vdW-DF-cx predicts that a (001)-oriented surface of fcc cobalt (15.6 Å film) has a net magnetic moment of 1.62 μB/atom. GGA-PBE gives a (0001)-oriented surface of low quartz (silicon dioxide) (9.1 Å film) an electron affinity of 4.62 eV. When SiO2 (phase not stated) is measured, the electron affinity is 0.9 eV. r²SCAN predicts that cadmium-site gallium (next to 6 Se) in Cd<sub>2</sub>SnSSe<sub>2</sub> (P3m1, trigonal) (12.5% Ga) has a lattice constant a of 4.045 Å, a lattice constant c of 9.849 Å, a mean distance from the doped site to its 6 nearest neighbours of 2.806 Å and a change in volume per atom of -0.843 %. PET-OMat-S (machine-learned potential) gives Ni<sub>3</sub>Sn<sub>4</sub> (C2/m, monoclinic) a volume of 18.2 Å³/atom. In the lab, Ni3Sn4 (C2/m) shows a volume of 17.86 Å³/atom (diffraction).